First-principles data

1. Ba1 H2 Ni3 O10 V2 (space group No. 166): AK13 (remark: not the ground state) largest local magnetic moment (spin contribution) 1.626 Bohr magnetons
2. Al6 As5 P1 (space group No. 8), neutral Al on the As site (Al<sub>As</sub>) (site 2 of 3), 36 atoms per supercell: rSCAN largest local magnetic moment (spin contribution) 0.169 Bohr magnetons
3. YFeO<sub>3</sub> orthoferrite(001) surface, 10.3-Å-thick slab: r²SCAN largest local magnetic moment (spin contribution) 4.054 Bohr magnetons
4. F4 Fe1 Mg1(001) surface (space group No. 15), 7.1-Å-thick slab: r²SCAN+rVV10 largest local magnetic moment (spin contribution) 3.495 Bohr magnetons
5. Cd3 S2 Te1 (space group No. 156), neutral Cd on the Te site (Cd<sub>Te</sub>), 24 atoms per supercell: LDA largest local magnetic moment (spin contribution) 0.000 Bohr magnetons
6. C2 N2 Ni1 S1 Se1 (space group No. 8): LDA+U largest local magnetic moment (spin contribution) 1.402 Bohr magnetons
7. double perovskite Ba₂CdWO₆, Li substitutional on Cd, 1 out of 4: PBEsol largest local magnetic moment (spin contribution) 0.048 Bohr magnetons
8. Al1 Au2 Ti1(110) surface (space group No. 123), 8.6-Å-thick slab: PBEsol largest local magnetic moment (spin contribution) 0.980 Bohr magnetons
9. Cs3IrO4 (space group I4/mmm): r²SCAN largest local magnetic moment (spin contribution) 0.786 Bohr magnetons
10. Tl3TiOF5 (space group P1), Nb substituting for Ti, 1 in 4: r²SCAN (remark: doubtful: two programs disagree under PBEsol) largest local magnetic moment (spin contribution) 0.486 Bohr magnetons
11. La1 Mo2 O8 Y1 (space group No. 119): HSE06 largest local magnetic moment (spin contribution) 0.526 Bohr magnetons
12. Al2 Co1 O8 Te1 (space group No. 65): r²SCAN+rVV10 largest local magnetic moment (spin contribution) 0.652 Bohr magnetons
13. Co1 F6 Sn1(10-10) surface (space group No. 148), 7.6-Å-thick slab: PBEsol largest local magnetic moment (spin contribution) 2.600 Bohr magnetons
14. VSe2 (space group Cmce), sheet, 4 layers: HSE06+D3(BJ) largest local magnetic moment (spin contribution) 1.354 Bohr magnetons
15. Mg2NiO3 (space group P-3m1): PBEsol+SOC largest local magnetic moment (spin contribution) 1.525 Bohr magnetons, largest magnitude of the atomic orbital moment μ<sub>L</sub> 0.136 Bohr magnetons
16. MnNi3 (space group P63/mmc), (0001) surface, 4.0 Å film: PBEsol largest local magnetic moment (spin contribution) 3.554 Bohr magnetons
17. Mn2 S6 Ti1 (space group No. 12): r²SCAN largest local magnetic moment (spin contribution) 3.067 Bohr magnetons
18. Cl1 S3 Se8 Zr6, two-dimensional (2D) nanosheet, mid pair: HSE06 largest local magnetic moment (spin contribution) 0.022 Bohr magnetons
19. Gd2Sn2O7 (space group Fd-3m): SCAN+rVV10 largest local magnetic moment (spin contribution) 6.831 Bohr magnetons [experimental value: ordered moment 6 μB (pyrochlore, for Gd, 0.1 K, powder neutron diffraction)]
20. Cr2 O6 Re1(100) surface (space group No. 136), 4.5-Å-thick slab: HSE06 largest local magnetic moment (spin contribution) 2.498 Bohr magnetons
21. Li2AgMnCl6 (space group P1): MGGAC largest local magnetic moment (spin contribution) 3.994 Bohr magnetons
22. Cu2 Mg1 O8 P2 (space group No. 1): AM05 (remark: doubtful: the run may have ended in a false, metastable or unconverged electronic or spin state) largest local magnetic moment (spin contribution) 0.006 Bohr magnetons
23. Gd<sub>2</sub>O<sub>3</sub> (gadolinium oxide), (0001)-oriented film, roughly 12 Å in thickness, outermost O sites occupied by Se: HSEsol largest local magnetic moment (spin contribution) 6.882 Bohr magnetons
24. GdCrO<sub>4</sub> (gadolinium chromate(V)), (110)-oriented film, film thickness ~10 Å: HSE06 largest local magnetic moment (spin contribution) 6.947 Bohr magnetons
25. NaTi2Cl6 (space group P-31m): r²SCAN largest local magnetic moment (spin contribution) 1.258 Bohr magnetons
26. Cs2TlRuF6 (space group Fm-3m), (110) surface, 9.8 Å film: r²SCAN+D3(BJ)-ATM largest local magnetic moment (spin contribution) 0.716 Bohr magnetons
27. Pu2SOF2 (space group P-4m2): PBEsol+U (remark: doubtful: the result may have an error that comes from the set-up or the analysis) largest local magnetic moment (spin contribution) 4.531 Bohr magnetons
28. Co1 Fe1 Ni1 O4 (space group No. 74): HISS largest local magnetic moment (spin contribution) 4.028 Bohr magnetons
29. CsCo3O6 (space group C2/m): HISS largest local magnetic moment (spin contribution) 1.015 Bohr magnetons
30. Ba2 Cr1 F1 O3(100) surface (space group No. 129), 3.9-Å-thick slab: HISS largest local magnetic moment (spin contribution) 2.471 Bohr magnetons
31. Ir1 Mn3(111) surface (space group No. 221), 6.2-Å-thick slab: PBEsol (remark: doubtful: the cells may be in different spin or electronic states, so their differences needn't come from the stated change) largest local magnetic moment (spin contribution) 1.760 Bohr magnetons
32. MnS2 (space group R-3m), sheet, 4 layers: HSE06 largest local magnetic moment (spin contribution) 3.433 Bohr magnetons